DFT results

According to DFT-PBEsol, hexagonal Ba2Zn3Si [P-6m2, hexagonal] (remark: without LO-TO splitting) has an ω_max(Γ) of 260 cm-1.
According to PBEsol+SOC, trigonal K2CuIrH6 [P-3m1, trigonal] (+1% biaxial strain in the (0001) plane, other dimensions held) (remark: without LO-TO splitting) has an ω_max(Γ) of 1940 cm-1.
According to DFT-r2SCAN, triclinic Ga4Se3S5 [P1, triclinic] (+2.4% biaxial strain in the (001) plane) (remark: without LO-TO splitting) has an ω_max(Γ) of 401 cm-1.
According to DFT (LDA), rhombohedral tellurium (Te) [R-3, rhombohedral] (at 1 GPa) (remark: without LO-TO splitting) has an ω_max(Γ) of 128 cm-1. When Te (P3221) at ambient pressure is measured, the highest zone-centre phonon is 141 cm⁻¹ (Raman at room temperature).